{"compound": "Pd2SiGe", "space_group": "Pmc21", "method": "PBE", "remark": "doubtful: it includes the strain energy of another functional's geometry", "formation energy [eV per atom]": -0.46}
{"compound": "Ti12BCSi4", "space_group": "P-62m", "method": "LAK", "remark": "doubtful: it includes the strain energy of another functional's geometry", "formation energy [eV per atom]": -0.65}
{"compound": "LiFe2ZnAs2", "space_group": "Pmma", "method": "PBEsol", "formation energy [eV per atom]": -0.30}
{"compound": "MnP-type PdSi", "method": "LDA", "formation energy [eV per atom]": -0.60, "lab value": "formation enthalpy -57.8 kJ/mol"}
{"compound": "MoReS2Se2", "space_group": "Cm", "method": "PBE+D3(BJ)", "formation energy [eV per atom]": -0.56}
{"compound": "W2MoSi4Ge2", "space_group": "C2", "method": "r2SCAN", "remark": "doubtful: it includes the strain energy of another functional's geometry", "formation energy [eV per atom]": -0.13}
{"compound": "Hf4SnGeSi2O16", "space_group": "P-4m2", "method": "PBE", "remark": "doubtful: it includes the strain energy of another functional's geometry", "formation energy [eV per atom]": -2.81}
{"compound": "BaPbTi2O6", "space_group": "Imm2", "method": "PBE", "formation energy [eV per atom]": -2.70}
{"compound": "Ge2WCrTe6", "space_group": "R3", "system": "freestanding sheet, 1L", "method": "LDA", "remark": "doubtful: it includes the strain energy of another functional's geometry", "formation energy [eV per atom]": 0.20}
{"compound": "HfTa3Se3O5", "space_group": "Pmm2", "method": "PBE", "remark": "doubtful: it includes the strain energy of another functional's geometry", "formation energy [eV per atom]": -1.90}
{"compound": "In2AlSb3", "space_group": "I-4m2", "method": "SevenNet-0 (machine-learned potential)", "formation energy [eV per atom]": -0.13}
{"compound": "wurtzite GaN", "method": "PBE", "remark": "doubtful: it includes the strain energy of another functional's geometry", "formation energy [eV per atom]": -0.37, "lab value": "formation enthalpy -130 kJ/mol (a quantity whose measured values have been debated)"}
{"compound": "TiPd2Te4Se2", "space_group": "P3m1", "system": "sheet, 1 layer", "method": "PBE+D3(BJ)", "formation energy [eV per atom]": -0.35}
{"compound": "RbCl", "space_group": "Pm-3m", "method": "PBEsol", "formation energy [eV per atom]": -1.94, "lab value": "RbCl (Fm-3m): formation enthalpy -435 kJ/mol (298 K)"}
{"compound": "KNa2N9", "space_group": "C2/m", "method": "LDA", "remark": "doubtful: it includes the strain energy of another functional's geometry", "formation energy [eV per atom]": -0.33}
{"compound": "TiCl4", "space_group": "P2/c", "method": "LDA", "formation energy [eV per atom]": -1.95}
{"compound": "SnPb3Ge4", "space_group": "I-42m", "method": "r2SCAN", "formation energy [eV per atom]": 0.18}
{"compound": "HfZrGeSiO8", "space_group": "I-4", "method": "MACE-MPA-0+D3(BJ) (machine-learned potential)", "formation energy [eV per atom]": -3.07}
{"compound": "GeSiO4", "space_group": "C2221", "method": "WC", "remark": "doubtful: it includes the strain energy of another functional's geometry", "formation energy [eV per atom]": -2.06}
{"compound": "GdCuAs2", "space_group": "P4/nmm", "method": "PBE", "formation energy [eV per atom]": -0.84}
{"compound": "Pb4Sn2S4TeSe", "space_group": "Amm2", "method": "LDA", "remark": "doubtful: it includes the strain energy of another functional's geometry", "formation energy [eV per atom]": -0.45}
{"compound": "Ba3SrZr2Sn2O12", "space_group": "I4mm", "method": "PBEsol", "formation energy [eV per atom]": -2.84}
{"compound": "InAlO3", "space_group": "Imma", "method": "PBE+D4", "remark": "doubtful: it includes the strain energy of another functional's geometry", "formation energy [eV per atom]": -2.33}
{"compound": "ZnN2O6", "space_group": "Pa-3", "method": "RPBE", "remark": "doubtful: it includes the strain energy of another functional's geometry", "formation energy [eV per atom]": -0.54, "lab value": "formation enthalpy -483.7 kJ/mol, or -0.557 eV/atom (298 K)"}